First-principles data

With r²SCAN, we obtain for Ag2In3 in C2/m (at 1 GPa) a volume of 21.5 Å³ per atom.
Calculations on TiHfCN in P4/mmm (ε_biax = +1.5% in the (001) plane) with r²SCAN yield a density of states within about 0.2 eV of the Fermi level of 0.283 states/eV per atom, a mean Fermi velocity of 6.966 10⁵ m/s, an energy relative to the unstrained cell of 9.705 meV/atom and a mean in-plane stress, positive in tension of 9.426 GPa.
Calculations on Pb₆C₅Ge in P3m1 with rev-vdW-DF2 yield a density of states within about 0.4 eV of the Fermi level of 0.228 states/eV per atom.
Calculations on YLu3Ni4Sb4 in P-43m (at 9 GPa) with MACE-MPA-0 (machine-learned potential) yield a volume of 19.3 Å³ per atom.
Calculations on SnCSi in C2/m with LDA (remark: without LO-TO splitting) yield a top optical phonon of 1005 cm⁻¹.
With r²SCAN, we obtain for Cs2ZrPCl in P-6m2 a density of 3.442 g/cm³, a mean distance to the nearest neighbour of 3.082 Å, a lattice constant a of 4.450 Å, a lattice constant c of 11.91 Å and a mean distance from the Zr site to its 3 nearest neighbours of 2.569 Å.
With r²SCAN, we obtain for In₂AlP₂As in Imm2 a volume of 24.6 Å³ per atom.
Calculations on HfOsSi in P-62m (uniaxial [11-20] strain of +1.2%) with r²SCAN yield a volume of 15.7 Å³ per atom.
With vdW-DF, we obtain for MgCu2 in Fd-3m a density of states within about 0.2 eV of the Fermi level of 0.399 states/eV per atom.
Calculations on γ′-Fe₄N in Pm-3m with PBEsol yield a density of states within about 0.2 eV of the Fermi level of 1.275 states/eV per atom, a spin polarisation near the Fermi level of -34.56 % and a largest spin moment on one atom of 2.914 μB. In the lab, Fe4N (Pm-3m) shows an ordered moment of 3 μB (for Fe, corner site).
With PBEsol+D3(BJ), we obtain for wurtzite BN (ε_biax = +2% in the (11-20) plane) a calculated smallest direct gap of 7.895 eV. When BN (hexagonal layered, P63/mmc) is measured, the smallest direct gap is 6.36 eV (film, 300 K, photocurrent excitation spectroscopy).
Calculations on Al₈Te₄Se₃S in P3m1 (with the lattice vectors of Ga₈Te₄Se₃S) with PBE+D3(BJ) yield a calculated band gap of 0.67 eV.
Calculations on W₄S₅Se₃ in Pm (Pm site ordering, fraction of unlike pairs = 46%) with PBE+D3(BJ) yield an energy relative to the Pm order with 25% unlike pairs of -1.211 meV/atom.
Calculations on Hf₂MoN₃ in P-3m1 with PBEsol (remark: doubtful: it includes the strain energy of another functional's geometry) yield an energy of formation of -1.42 eV per atom.
With PBE, we obtain for TaBiV2O10 in Pm (at 6 GPa) a lattice constant a of 3.905 Å, a lattice constant b of 3.783 Å, a lattice constant c of 12.70 Å, a density of 5.771 g/cm³, a mean distance to the nearest neighbour of 1.825 Å and a shortest distance from Bi to its first shell of neighbours of 2.026 Å.
Calculations on InGa₅Al₂S₈ in P3m1 with LDA yield a hole mass (harmonic mean over directions) of 0.477 m_e.
Calculations on TmNiP in F-43m with r²SCAN yield a density of states within about 0.2 eV of the Fermi level of 2.781 states/eV per atom, a mean Fermi velocity of 0.379 10⁵ m/s, a spin polarisation near the Fermi level of -95.88 % and a largest spin moment on one atom of 1.704 μB.
With WC, we obtain for FeCoS₂ in R-3m a net moment of 0.77 μB per atom.
Calculations on LaY₂AlO₆ in P3m1 (with the lattice vectors of LaY₂ScO₆) with HSEsol yield a calculated band gap of 4.33 eV.
Calculations on HfZrTi₂S₈ in Cmm2 with PBE yield a density of 3.999 g/cm³, a mean distance to the nearest neighbour of 2.397 Å, a lattice constant a of 8.492 Å, a lattice constant b of 8.501 Å, a lattice constant c of 7.155 Å and a mean distance from the S site to its 3 nearest neighbours of 2.493 Å.
With PBE, we obtain for CdZn₃O₄ in Cm (at 8 gigapascals) a calculated smallest direct gap of 0.360 eV. In the lab, CdZn3O4 (alloy, P63mc) shows a band gap of 2.46 eV (film, near-band-edge luminescence).
Calculations on Ba3SrTe4 in Pm-3m (+1% uniaxial strain along [110]) with LDA yield a hole mass (harmonic mean over directions) of 0.321 m_e, an energy relative to the unstrained cell of 0.487 meV/atom and a uniaxial stress, positive in tension of 0.397 GPa.
With MS2, we obtain for InGaSb₂ in P3m1 (remark: doubtful: it includes the strain energy of another functional's geometry) an energy of formation of -0.09 eV per atom.
With PBEsol, we obtain for CrTiHfN₃ in P3m1 (uniaxial [0001] strain of -1.2%) a volume of 9.6 Å³ per atom.